DFT results

Compound, Space group, System, Theory, Total magnetic moment per atom [μB/atom], measured
Sr2FeCuO4, C2/m, -, HSE06, 0.00, -
MnRhCoGe, F-43m, +1% uniaxial strain along [111], HSE06, 1.29, "MnRhCoGe (LiMgPdSn-type (Y-type) cubic Heusler, F-43m): saturation moment per atom = 1.225 μB (5 K, vibrating sample magnetometry up to 50 kOe)"